Computed values

La2Ir3AgGa4 (P-4m2, #115); r²SCAN; volume-normalised absorption cross-section of a small spherical particle in water over 400–700 nm: 18 μm²/μm³; volume-normalised absorption cross-section of a small spherical particle in water over 700–1350 nm: 5.8 μm²/μm³
Rb2Si4O9 (P6_3/m, #176); r²SCAN; formation energy from the elements: -2.9 eV/atom; vs measured: Rb2Si4O9 (phase not stated): formation enthalpy = -980.8 kcal/mol (single crystal, 298 K)
Ba2CuRuO6 (I4/mmm, #139); r²SCAN; average volume per atom: 13 Å3/atom
IrAgIn4 (I4/mcm, #140); r²SCAN; calculated electronic band gap Eg with SOC included: 0.00 eV
NaAgMgI4 (Imma, #74); r2SCAN+rVV10; formation energy relative to the convex hull: 39 meV/atom; crystal binding energy relative to isolated atoms: 2.69 eV/atom; crystal density: 4.60 g/cc; heat of formation with spin-orbit effects included: -0.966 eV/atom
Na4Pm3SmS8 (R-3m, #166); r²SCAN; formation energy relative to the convex hull: 0.0 meV/atom; crystal density: 4.04 g/cc
CrTi2F9 (C2, #5); r2SCAN+U; electric field gradient Vzz at Cr: -1.42 ×10²¹ V/m²; quadrupole asymmetry parameter for chromium: 0.03; absolute value of eQV_zz/h at the chromium nucleus: 5.14 MHz; highest ν_NQR(Cr): 2.57 MHz; electric field gradient Vzz at Ti: 7.00 ×10²¹ V/m²; quadrupole asymmetry parameter for titanium: 0.26
SrCa2LaPd (P4/mmm); r²SCAN; plasma frequency ωp: 2.60 eV; root-mean-square Fermi velocity: 4.27 ×10⁵ m/s; ρ0λ product: 31.6 ×10⁻¹⁶ Ω m²; lowest free-carrier plasma energy: 2.30 eV; maximum plasma frequency: 3.13 eV; figure of merit ρλ along the optimal transport axis: 21.8 ×10⁻¹⁶ Ω m²
La2Ni2Si (Immm, #71); r²SCAN; average atomic basin volume of lanthanum from Bader analysis: 22.4 Å^3; average atomic basin volume of nickel from Bader analysis: 17.1 Å^3; average atomic basin volume of silicon from Bader analysis: 20.9 Å^3
YPt4In6 (I-42m, #121); r²SCAN; volume-normalised absorption cross-section of a small spherical particle in water over 400–700 nm: 10 μm²/μm³; volume-normalised absorption cross-section of a small spherical particle in water over 700–1350 nm: 4.1 μm²/μm³
C12H11AgF3N3O3S2 (P-1, #2); r2SCAN+rVV10; number of 2p electrons per fluorine atom in filled states: 5.1; VBM-referenced center of mass of the occupied F 2p partial DOS: -6.59 eV
MnRh3Zn4 (P4/mmm, #123); r²SCAN; mean atoms-in-molecules (AIM) charge on Mn: 0.55 e; mean atoms-in-molecules (AIM) charge on Rh: -0.55 e; mean atoms-in-molecules (AIM) charge on Zn: 0.27 e
Ca3Fe2Mo2O12 (P1, #1); r2SCAN+U; Mo–O nearest-neighbor distance: 1.81 Å; Fe–O nearest-neighbor distance: 1.94 Å; Ca–O nearest-neighbor distance: 2.32 Å
LiFe6Ge4 (R-3m, #166); r²SCAN; DOS at EF: 0.34 per eV per atom
C8H14N4O4S2Zn (C2/c, #15); r2SCAN+rVV10; elastic tensor component C44: 12.6 GPa; elastic tensor component C55: 14.5 GPa; elastic tensor component C66: 14.8 GPa; elastic tensor component C15: 7.7 GPa; elastic tensor component C25: 6.5 GPa; elastic tensor component C35: 10.5 GPa
FePt15Zn4 (P4/mmm); r²SCAN; average atomic basin volume of iron from Bader analysis: 9.4 Å^3; average atomic basin volume of platinum from Bader analysis: 16.4 Å^3; average atomic basin volume of zinc from Bader analysis: 9.7 Å^3
Mg2Ir2Ge (C2/c); r²SCAN; electric field gradient Vzz at Mg: 1.99 ×10²¹ V/m²; quadrupole asymmetry parameter for magnesium: 0.75; absolute value of eQV_zz/h at the magnesium nucleus: 9.57 MHz; highest ν_NQR(Mg): 2.64 MHz; electric field gradient Vzz at Ge: -16.2 ×10²¹ V/m²; quadrupole asymmetry parameter for germanium: 0.49
LaNiGaAl (R3m); r²SCAN; average volume per atom: 20 Å3/atom
CuGa2O4 (P4122); r2SCAN shifted to the HSE06 gap; refractive index extrapolated to infinite wavelength: 1.94; optical dielectric constant: 3.78; RI at 589 nm: 1.99; zero-frequency electronic birefringence Δn(0): 0.131; refractive-index anisotropy at 589 nm: 0.156; constringence: 28
(C2H6OS)(CHBr3) (Cc, #9); r2SCAN+rVV10; number of 3p electrons per sulfur atom in filled states: 2.7; VBM-referenced center of mass of the occupied S 3p partial DOS: -4.35 eV; number of 4p electrons per bromine atom in filled states: 5.0; VBM-referenced center of mass of the occupied Br 4p partial DOS: -2.33 eV
CaPt6Al12 (R-3m); r²SCAN; shear modulus G: 69.2 GPa; modulus of elasticity in tension: 175 GPa; negative ratio of transverse to axial strain: 0.27; crystal density: 7.89 g/cc; bulk modulus −V(∂P/∂V): 126 GPa; universal anisotropy factor AU: 0.24
VPt (P4/mmm, #123); r²SCAN (remark: With all its spins parallel, the crystal lies 43 meV per spin above this order in r2SCAN, which is far less than in the model. So its spins don't follow the model, and none of these values can be relied on); average spin moment per V atom including induced moments: 1.03 μ_B
EuPdIn (P-62m); r²SCAN; average atomic basin volume of europium from Bader analysis: 20.2 Å^3; average atomic basin volume of palladium from Bader analysis: 25.8 Å^3; average atomic basin volume of indium from Bader analysis: 24.7 Å^3
Ni3Fe4(PO4)6 (P-1, #2); HSE06; calculated lowest direct bandgap: 3.51 eV
La2Ir4GeSb3 (P-4m2, #115); r²SCAN; average atomic basin volume of lanthanum from Bader analysis: 21.4 Å^3; average atomic basin volume of iridium from Bader analysis: 23.1 Å^3; average atomic basin volume of germanium from Bader analysis: 15.8 Å^3; average atomic basin volume of antimony from Bader analysis: 19.7 Å^3
BaSnAs (P4/nmm, #129); r2SCAN+rVV10; Ba-5d N(EF) per eV per Ba atom: 0.17; Sn-5s N(EF) per eV per Sn atom: 0.048; Sn-5p N(EF) per eV per Sn atom: 0.43; As-4s N(EF) per eV per As atom: 0.003; As-4p N(EF) per eV per As atom: 0.41
LiPtCl4 (C2/c, #15); r2SCAN+rVV10; calculated lowest direct bandgap: 1.04 eV; calculated electronic band gap Eg with SOC included: 0.98 eV
Cs2OsF6 (cesium hexafluoroosmate(IV)) (P-3m1, #164); r²SCAN; Pugh's ratio B/G: 2.22; longitudinal sound velocity vL: 2.69 km/s; shear wave velocity: 1.43 km/s; average sound velocity: 1.60 km/s; Debye temperature (ΘD): 179 K; theoretical minimum κL: 0.44 W/m·K
Mg4Zn3Ga (R-3m); r²SCAN; real permittivity ε′ at 633 nm: -26; imaginary dielectric function ε2(633 nm): 7.7
HfS3 (hafnium trisulfide) (Cmcm, #63); HSE06; calculated lowest direct bandgap: 1.79 eV; calculated electronic band gap Eg with SOC included: 1.79 eV; calculated SOC-corrected minimum direct gap: 1.79 eV; vs measured: HfS3 (ZrSe3 type, P21/m): optical gap = 2.8 eV (optical absorption); HfS3 (monoclinic ZrSe3-type, P21/m): smallest direct gap = 2.3 eV (nanostructure, UV-vis-NIR absorption)
InSn (P2_1/m, #11); r²SCAN; elastic tensor component C44: 15.9 GPa; elastic tensor component C55: 7.4 GPa; elastic tensor component C66: 12.4 GPa; elastic tensor component C15: 0.3 GPa; elastic tensor component C25: 0.2 GPa; elastic tensor component C35: 0.0 GPa
C10H8N6Se2Zn (Cmce, #64); r2SCAN+rVV10; number of 3d electrons per zinc atom in filled states: 9.9; VBM-referenced center of mass of the occupied Zn 3d partial DOS: -5.17 eV; number of 2p electrons per carbon atom in filled states: 2.3; VBM-referenced center of mass of the occupied C 2p partial DOS: -5.23 eV; number of 2p electrons per nitrogen atom in filled states: 3.4; VBM-referenced center of mass of the occupied N 2p partial DOS: -4.27 eV